DFT results

Q: What does vdW-DF-cx give for Hg3Ir4Si in I4/mmm?
A: The calculated band gap is 0.00 eV.

Task: estimate the HSE12s result for Y2Pt3PdAl2 in P3m1.
Answer: calculated band gap 0.00 eV

Q: What does hybrid DFT (HSE06) give for Ti2ZrCaO7 in C2?
A: The calculated band gap is 5.46 eV.

Q: What does r2SCAN-L give for Al4CoRu2 in P4/mmm?
A: The calculated band gap is 0.00 eV.

Q: What does hybrid DFT (HSE06) give for ZrMnY2S6 in R3 ((10-10) biaxial strain, ε = -0.8%)?
A: The calculated band gap is 2.55 eV.

Q: What does vdW-DF3-opt1 give for CoRu4WNb2 in C2/m?
A: The calculated band gap is 0.00 eV.

Q: What does r2SCAN50 give for MgBeMn2Te4 in Cm (+4.5% uniaxial strain along [010], other dimensions held)?
A: The calculated band gap is 4.96 eV.

Q: What does SCAN give for IrGe in Pnma?
A: The calculated band gap is 0.00 eV.
Measurements on it find a band gap of 0 eV (a metal, no gap).

Task: estimate the MGGAC result for NiRuCo6 in Pmm2.
Answer: calculated band gap 0.00 eV

Q: What does MS0 give for CuAu-ordered GaCuS2?
A: The calculated band gap is 0.86 eV.
Experiment gives GaCuS2 (chalcopyrite, I-42d) a band gap of 2.44 eV.

Task: estimate the HISS result for Ge2H12Ga2N2 in P2_1/c.
Answer: calculated band gap 5.08 eV

Task: estimate the sX-LDA result for Zn2LaSrSi2 in P-3m1.
Answer: calculated band gap 0.00 eV

Task: estimate the DFT (PBEsol) result for NiPt2Fe in P4/mmm ((001) biaxial strain, ε = +0.75%).
Answer: calculated band gap 0.00 eV

Q: What does HISS give for HfZr2VN4 in Cm?
A: The calculated band gap is 0.00 eV.

Task: estimate the hybrid DFT (HSE06) result for Bi2HgAgSr2 in P3m1 ((0001) biaxial strain, ε = +1.5%).
Answer: calculated band gap 0.00 eV

Q: What does rev-vdW-DF2 give for MoWTaS6 in Cm ((001) plane strained biaxially by +2%, remaining dimensions unchanged)?
A: The calculated band gap is 0.00 eV.